Computed values

With DFT (PBEsol), we obtain for ordered Cd0.5Zn0.5Se (P63mc) (keeping the HgZnSe2 lattice) a calculated min. direct gap of 0.586 eV. Experiment gives unstrained Cd0.5Zn0.5Se (alloy, F-43m) a band gap of 2.1 eV (experimental value quoted from Adachi's 2009 compilation).
Calculations on CsAuCuCl3 (Ama2) (uniaxial [100] strain of -1.6%) with WC yield a calculated min. direct gap of 1.210 eV.
With PBE+D3(BJ), we obtain for Mo2Se3Te (P3m1) (-0.5% uniaxial strain along [11-20]) a calculated min. direct gap of 1.136 eV. Measurements on Mo2Se3Te (alloy, P63/mmc) find an optical gap of 1.42 eV (1 layer, photoluminescence peak).
With GW (G0W0@LDA), we obtain for hexagonal diamond Si (uniaxial [0001] strain of +1.6%) a calculated min. direct gap of 1.757 eV. Measurements on unstrained Si (Fd-3m) find a smallest direct gap of 3.4 eV (298 K, at Γ).